Calculated properties

* GaPdRhFe (F-43m, No. 216): revTPSS density of states within about 0.2 eV of the Fermi level 0.852 states/eV per atom, mean Fermi velocity 2.479 10⁵ m/s, spin polarisation near the Fermi level -59.36 %, largest spin moment on one atom 3.061 μB
* D019 GaFe3 (P63/mmc, No. 194), -1% uniaxial deformation along [0001]: TASK density of states within about 0.2 eV of the Fermi level 0.604 states/eV per atom, spin polarisation near the Fermi level -43.43 %, largest spin moment on one atom 2.604 μB; vs experiment: unstrained GaFe3 (Fm-3m): ordered moment 1.5 μB (for Fe, 298 K, site A)
* Ga2Co5Mn (I4/mmm, No. 139), (110) biaxial strain, ε = +2%: DFT-PBEsol volume 11.5 Å³/atom
* GaIn4P3As2 (Imm2, No. 44), (001) biaxial strain, ε = -1%: DFT-HSE06 longest distance from Ga to its first shell of neighbours 2.442 Å, strain normal to the (001) plane 1.095 %
* RuScHf (Pmmm, No. 47): DFT (LDA) calculated band gap 0.00 eV
* AlRu4Nb2Ti (R-3m, No. 166), R-3m-ordered, unlike-pair fraction 50%: DFT-PBEsol formation energy -0.55 eV/atom
* Au5W (P-62m, No. 189): DFT-r2SCAN density 18.93 g/cm³, mean distance to the nearest neighbour 2.808 Å, lattice constant a 4.968 Å, lattice constant c 4.795 Å, mean distance from the Au site to its 12 nearest neighbours 2.896 Å
* ScAsS (P4/nmm, No. 129): DFT-PBEsol lowest optical phonon at the zone centre (negative if imaginary) 60.43 cm⁻¹
* Ga3PAsSb (P3m1, No. 156), [0001] axis strained by +2%, remaining dimensions unchanged: DFT-PBEsol energy relative to the unstrained cell 3.643 meV/atom, uniaxial stress, positive in tension 2.596 GPa
* chalcopyrite copper gallium disulfide: DFT-HSE06 hole mass (harmonic mean over directions) 0.504 m_e; vs experiment: hole mass 0.69 m_e (single crystal, Hall-effect analysis)
* RbIF (I4/mmm, No. 139): DFT-PBEsol volume 29.7 Å³/atom
* ReZr2Te6 (C2/m, No. 12): mBEEF (remark: doubtful: it includes the strain energy of another functional's geometry) formation energy -0.50 eV/atom
* Be4FeSi (F-43m): LAK formation energy -0.05 eV/atom
* KCN5O2 (Cc, No. 9), (001) biaxial strain, ε = -0.5%: DFT-r2SCAN (remark: doubtful) hole mass (harmonic mean over directions) 4.468 m_e
* ordered Ge0.5Si0.5C (R3m, No. 160): r2SCAN+rVV10 lattice constant a 2.909 Å, lattice constant c 39.47 Å, density 4.297 g/cm³, mean distance to the nearest neighbour 1.842 Å, shortest distance from C to its first shell of neighbours 1.510 Å, longest distance from C to its first shell of neighbours 1.878 Å
* ScGeBiTe4, sheet, biaxially strained in plane by +1%: GW (G₀W₀@PBEsol) (remark: doubtful: the step to a band edge, which was taken from another method's bands, may not hold here) calculated band gap 1.33 eV
* Ir2PtNi (Pmm2): DFT-r2SCAN volume 13.6 Å³/atom
* CuRhF6 (P-31c): MACE-MPA-0 (machine-learned potential) volume 12.7 Å³/atom
* PbSnO3 (I4/mcm), +1.5% biaxial strain in the (001) plane, other dimensions held: PET-MAD-S 1.6 (machine-learned potential) energy relative to the unstrained cell 6.419 meV/atom, mean in-plane stress, positive in tension 4.890 GPa
* Al3AgTi (P3m1, No. 156), P = 10 GPa: LAK density of states within about 0.2 eV of the Fermi level 0.525 states/eV per atom
* VCs2F2I4 (I4/mmm, No. 139): DFT-PBEsol formation energy -1.74 eV/atom
* AlHgNO (Pmma, No. 51): MACE-MPA-0 (machine-learned potential) lowest optical phonon at the zone centre (negative if imaginary) 45.06 cm⁻¹
* AgPdPt2Mg4 (R-3m, No. 166): PET-OMat-S (machine-learned potential) (remark: without LO-TO splitting) highest zone-center phonon frequency 282 cm-1
* Pt3CoFe2 (P2/m, No. 10): DFT-r2SCAN calculated band gap 0.00 eV